When FePt<sub>3</sub>Ni<sub>12</sub> (space group P4/mmm) is calculated with MACE-MPA-0 (machine-learned potential), the average volume per atom is 12.0 Å3/atom. When NaLi3Au4Br8 (space group R-3m) (+1.2% biaxial strain in the (0001) plane) is calculated with PET-MAD-S 1.6 (machine-learned potential), the average volume per atom is 28.5 Å3/atom. When Sn<sub>4</sub>Ge<sub>2</sub>S<sub>3</sub>Te<sub>3</sub> (space group P2/m) (at 6 GPa) is calculated with PET-MAD-S 1.6 (machine-learned potential), the average volume per atom is 24.5 Å3/atom. When Ti<sub>3</sub>VAl<sub>2</sub>N<sub>2</sub> (space group P-6m2) is calculated with MACE-MPA-0 (machine-learned potential), the average volume per atom is 12.8 Å3/atom. We ran GGA-PBEsol on Ga<sub>2</sub>AlAsP<sub>2</sub> (space group C222<sub>1</sub>) and found that its average volume per atom is 21.0 Å3/atom. Experimentally, Ac2O3 (P-3m1) has a volume of 18.16 Å³/atom (diffraction). When Ac<sub>2</sub>O<sub>3</sub> (space group P-3m1) is calculated with HSE, the average volume per atom is 18.2 Å3/atom. When ZrTaCoNi<sub>3</sub> (space group Cm) (Cm order with 33% unlike pairs) is calculated with SevenNet-0 (machine-learned potential), the average volume per atom is 13.4 Å3/atom. In the lab, C4H12Br6O4Ta2 (P-1) shows a volume of 14.38 Å³/atom (100 K, diffraction). When C<sub>4</sub>H<sub>12</sub>Br<sub>6</sub>O<sub>4</sub>Ta<sub>2</sub> (space group P-1) is calculated with HSE06+D3(BJ), the average volume per atom is 14.5 Å3/atom.